compound	symmetry	case	functional	remark	result	observed
Mg$_{2}$Co$_{5}$GeB$_{2}$	No. 127	-	DFT (r2SCAN)	the magnetic order is undecided	largest site-resolved magnetic moment 0.44 μ_B; saturation magnetic polarisation J$_{s}$ 0.00 T; unsigned degree of spin polarisation at E$_{F}$ 0.00 %; energy by which FM order is favored over the best competing order -4 meV per magnetic atom	-
matlockite-type SrClF	-	-	hybrid DFT (HSE06)	-	calculated minimum vertical gap between the valence and conduction bands 7.36 eV	-
Tb3CuSnS7	P63	-	DFT (r2SCAN)	4f moments left out	magnetization M 0.00 μB per atom	-
Co2MnSi	Imm2	-	DFT (r2SCAN)	-	formation energy -0.29 eV per atom	Co2MnSi (Fm-3m): formation enthalpy -169 kJ/mol (at 298 K, by direct synthesis calorimetry)
Y$_{12}$Co$_{6}$Te	No. 204	-	DFT (r2SCAN)	-	rigidity modulus 27 GPa; elastic modulus (E) 68 GPa	-
C$_{4}$N$_{4}$S$_{3}$	No. 11	(110) face	r2SCAN+rVV10	-	surface energy σ 0.16 J/m²	-
V4SiSe4S4	F-43m	-	hybrid DFT (HSE06)	-	calculated minimum vertical gap between the valence and conduction bands 1.48 eV	-
NbAg2	P6/mmm	-	DFT (r2SCAN)	-	average volume per atom 17.1 A^3/atom	-